First-principles data

Experimentally, Si (Fd-3m) has a shear modulus of 66.5 GPa, a Young's modulus of 160 GPa (300 K, nominal value), a C11 of 166 GPa (diamond, single crystal, pure), a C12 of 63.9 GPa (diamond, 300 K) and a C44 of 80 GPa (single crystal, 300 K). With GGA-PBEsol, we obtain for Si-I a polycrystalline shear modulus in the Voigt-Reuss-Hill approximation of 61.60 GPa, an aggregate Young's modulus Y (VRH) of 151.6 GPa, a stiffness matrix element C11 of 156.7 GPa, a stiffness matrix element C12 of 62.41 GPa, a stiffness matrix element C44 of 73.68 GPa and a highest zone-center phonon frequency of the computed cell of 509.3 cm⁻¹.
With PET-OMAD-S (machine-learned potential), we obtain for Ta2VB6 (R-3m) a polycrystalline shear modulus in the Voigt-Reuss-Hill approximation of 208.9 GPa, an aggregate Young's modulus Y (VRH) of 491.3 GPa, a highest zone-center phonon frequency of the computed cell of 871.7 cm⁻¹, a formation energy referenced to the P6/mmm phases of TaB2 and VB2 of 15.11 meV atom⁻¹, a Poisson's ratio νH in the Hill approximation of 0.176 and a longitudinal wave velocity of the polycrystalline aggregate of 7.216 km/s.
Calculations on alpha-MgH2 (-0.5% uniaxial strain along [110]) with GGA-PBEsol yield a polycrystalline shear modulus in the Voigt-Reuss-Hill approximation of 32.76 GPa, an aggregate Young's modulus Y (VRH) of 81.29 GPa, a ΔE vs. the undeformed cell of 0.103 meV atom⁻¹, a Poisson's ratio νH in the Hill approximation of 0.241 and a longitudinal wave velocity of the polycrystalline aggregate of 8.108 km/s.
Calculations on In2AlSb3 (Imm2, #44) with GGA-PBEsol yield a polycrystalline shear modulus in the Voigt-Reuss-Hill approximation of 23.35 GPa, an aggregate Young's modulus Y (VRH) of 59.98 GPa, a Poisson's ratio νH in the Hill approximation of 0.284, an empirically predicted hardness HV of 3.526 GPa and a longitudinal wave velocity of the polycrystalline aggregate of 3.838 km/s.
Calculations on GaBPSb (P3m1, #156) (+1.5% biaxial strain in the (0001) plane) with GGA-PBEsol yield a polycrystalline shear modulus in the Voigt-Reuss-Hill approximation of 63.21 GPa, an aggregate Young's modulus Y (VRH) of 150.7 GPa, a stiffness matrix element C11 of 174.8 GPa, a stiffness matrix element C12 of 37.75 GPa and a stiffness matrix element C13 of 21.47 GPa.
Calculations on cubic Li2S (+1.5% shear strain between [110] and [001]) with GGA-PBEsol yield a polycrystalline shear modulus in the Voigt-Reuss-Hill approximation of 33.61 GPa, an aggregate Young's modulus Y (VRH) of 79.62 GPa, a ΔE vs. the undeformed cell of 0.362 meV atom⁻¹, a shear stress component of 0.512 GPa and a Poisson's ratio νH in the Hill approximation of 0.185.
Calculations on CoAsS (P213, #198) with PET-OMAD-S (machine-learned potential) yield a polycrystalline shear modulus in the Voigt-Reuss-Hill approximation of 103.6 GPa, an aggregate Young's modulus Y (VRH) of 251.4 GPa, a stiffness matrix element C11 of 324.2 GPa, a stiffness matrix element C12 of 57.33 GPa, a stiffness matrix element C44 of 87.34 GPa and a Poisson's ratio νH in the Hill approximation of 0.214.
Calculations on LiAgGe (P63/mmc, #194) with MACE-MPA-0 (machine-learned potential) yield a polycrystalline shear modulus in the Voigt-Reuss-Hill approximation of 19.47 GPa, an aggregate Young's modulus Y (VRH) of 52.65 GPa, a Poisson's ratio νH in the Hill approximation of 0.352, a longitudinal wave velocity of the polycrystalline aggregate of 3.756 km/s, a S-wave velocity of the polycrystalline material of 1.796 km/s and a Debye temperature from elastic constants of 233.0 K.
With LDA, we obtain for BaMg2Sb2 (P-3m1, #164) (on the lattice of BaMg2Bi2) a polycrystalline shear modulus in the Voigt-Reuss-Hill approximation of 25.07 GPa, an aggregate Young's modulus Y (VRH) of 60.19 GPa, a stiffness matrix element C11 of 67.47 GPa, a stiffness matrix element C12 of 16.80 GPa and a stiffness matrix element C13 of 17.52 GPa.
Calculations on TiAgAl2 (P4/mmm) with EAM (force field) (remark: doubtful: it relaxed to a cell whose proportions differ from the given one's by over 8%) yield a polycrystalline shear modulus in the Voigt-Reuss-Hill approximation of 22.23 GPa, an aggregate Young's modulus Y (VRH) of 61.25 GPa, a stiffness matrix element C11 of 108.8 GPa, a stiffness matrix element C12 of 85.26 GPa, a stiffness matrix element C13 of 70.96 GPa and a stiffness matrix element C33 of 90.72 GPa.
When InAs (F-43m) is measured, the shear modulus is 28 GPa, the Young's modulus is 74 GPa, the C11 is 83.29 GPa (zincblende, 298 K, n-type, ultrasound), the C12 is 45.3 GPa (cubic, 298 K), the C44 is 39.59 GPa (zinc blende, 300 K) and the Poisson's ratio is 0.28 (polycrystal). Calculations on zinc-blende InAs (F-43m, #216) with GGA-PBEsol yield a polycrystalline shear modulus in the Voigt-Reuss-Hill approximation of 25.85 GPa, an aggregate Young's modulus Y (VRH) of 67.20 GPa, a stiffness matrix element C11 of 78.52 GPa, a stiffness matrix element C12 of 44.53 GPa, a stiffness matrix element C44 of 34.25 GPa and a Poisson's ratio νH in the Hill approximation of 0.299.
Calculations on RuPtAgGa (F-43m) with PET-OMAD-S (machine-learned potential) yield a polycrystalline shear modulus in the Voigt-Reuss-Hill approximation of 47.12 GPa, an aggregate Young's modulus Y (VRH) of 130.9 GPa, a stiffness matrix element C11 of 232.7 GPa, a stiffness matrix element C12 of 180.3 GPa, a stiffness matrix element C44 of 69.81 GPa and a Poisson's ratio νH in the Hill approximation of 0.390.